{"compound": "orthorhombic PO2", "space_group": "Pnma, orthorhombic", "method": "HSE06", "mean atomic volume [Å3/atom]": 13.1}
{"compound": "trigonal BiNaTeO6", "space_group": "P312, trigonal", "method": "r2SCAN", "mean atomic volume [Å3/atom]": 14.2}
{"compound": "rhombohedral AgNbO3 (silver niobate)", "space_group": "R3c, rhombohedral", "method": "r2SCAN", "mean atomic volume [Å3/atom]": 12.3, "observed": "AgNbO3 (Pbcm): volume 12.15 Å³/atom (292 K, diffraction)"}
{"compound": "Pt5Ga3", "space_group": "Cmmm", "method": "r2SCAN", "mean atomic volume [Å3/atom]": 14.9, "observed": "volume 14.74 Å³/atom (diffraction)"}
{"compound": "tetragonal Ag2WS4 (silver tungsten sulfide)", "space_group": "I-42m, tetragonal", "method": "r²SCAN+rVV10", "mean atomic volume [Å3/atom]": 23.9}
{"compound": "monoclinic AlZnSbTe", "space_group": "Cc, monoclinic", "method": "r²SCAN+rVV10", "mean atomic volume [Å3/atom]": 28.7}
{"compound": "cubic PtMgLi", "space_group": "F-43m, cubic", "method": "PBE", "mean atomic volume [Å3/atom]": 19.2}
{"compound": "BaAl4S7", "space_group": "P63mc", "method": "r2SCAN", "mean atomic volume [Å3/atom]": 22.8, "observed": "BaAl4S7 (Pmn21): volume 22.61 Å³/atom (293 K, diffraction)"}
{"compound": "SrGe2Se3", "space_group": "Cm", "method": "r²SCAN+rVV10", "mean atomic volume [Å3/atom]": 25.7}
{"compound": "rhombohedral K4TeS2", "space_group": "R-3m, rhombohedral", "method": "r²SCAN+rVV10", "mean atomic volume [Å3/atom]": 33.0}
{"compound": "Sr2Ge2SeS3", "space_group": "P21", "method": "r²SCAN+rVV10", "mean atomic volume [Å3/atom]": 24.2}
{"compound": "Cs2LiBiO4", "space_group": "P21/m", "method": "r2SCAN", "mean atomic volume [Å3/atom]": 22.2}